compound; symmetry; case; theory; result; lab value
Ca2MnAlSi2; P-3m1, no. 164; -; r2SCAN; "density 2.72 g/cm³; energy above competing phases 154 meV/atom; cohesive energy 3.75 eV/atom; states at Fermi level 0.36 per eV per atom"; -
ferroelectric tin hypothiodiphosphate; -; -; r2SCAN; volume 24.7 Å³ per atom; volume = 22.86 Å³/atom (diffraction)
Cu2HfO5; P21, no. 4; -; r2SCAN+U; theoretical band gap 0.71 eV; -
BiVSiO6; Pc; -; r2SCAN+rVV10; net magnetic moment 0.00 μB per atom; -
La2Co2O5; Pnma, no. 62; -; r2SCAN+U; bulk modulus 118 GPa; -
ZnNiGeO4; Imma, no. 74; -; r2SCAN+U; density 6.04 g/cm³; -
copper cobaltite; P21/c, no. 14; -; r2SCAN+U; "density 6.42 g/cm³; energy above competing phases 52 meV/atom"; -
ScNiBe2; R-3m, no. 166; -; r2SCAN; "shear modulus 61 GPa; Young's modulus 157 GPa"; -
Nd2PdPb; P21/m; -; r2SCAN; formation energy -0.72 eV per atom; -
Ge2TaO6; C2; -; r2SCAN; theoretical least direct gap 2.80 eV; -
NiFeHfO5; Pbca; -; r2SCAN+U; volume 11.0 Å³ per atom; -
Sr2MoO5; Pna21; -; r2SCAN; net magnetic moment 0.00 μB per atom; -
Mn3Fe13; Amm2; -; r2SCAN; bulk modulus 133 GPa; -
strontium germanate; Pm-3m, no. 221; -; r2SCAN; "density 6.26 g/cm³; cohesive energy 5.25 eV/atom"; SrGeO3 (triclinic, P-1): density = 4.47 g/cm³ (direct density measurement)
2H-tungsten telluride; -; -; r2SCAN+rVV10; volume 25.7 Å³ per atom; -
Na4RuO4; I4/m, no. 87; double counting: following, bands: pbesol, kelvin: 600; PBEsol+DMFT at 600 K with no U on the anions, paramagnetic; "paramagnet's gap by DMFT 0.0 eV; paramagnet's largest lasting local moment along one axis by DMFT 1.43 μB; largest instantaneous local moment along one axis by DMFT 2.02 μB"; -
LaB3C3 clathrate; -; -; r2SCAN; volume 8.5 Å³ per atom; -
ZrNO4; P21/m, no. 11; -; r2SCAN+rVV10; "density 3.87 g/cm³; energy above competing phases 127 meV/atom; cohesive energy 5.59 eV/atom"; -
Ti2MnC2H; P4/nmm; (111) surface; r2SCAN; work function 3.95 eV; -
LiGaAl2As2Se2; P-4m2; -; r2SCAN; formation energy -0.89 eV per atom; -
KFeSe2; Cmc21; -; r2SCAN; theoretical least direct gap 1.12 eV; -
BeAl2SnN4; Pmn21, no. 31; -; r2SCAN+rVV10; "density 4.64 g/cm³; cohesive energy 5.35 eV/atom"; -
SrSmCrRuO6; P21, no. 4; -; r2SCAN; bulk modulus 189 GPa; -
Zn2MnO3; Cm, no. 8; -; r2SCAN+U; "shear modulus 35 GPa; Young's modulus 97 GPa"; -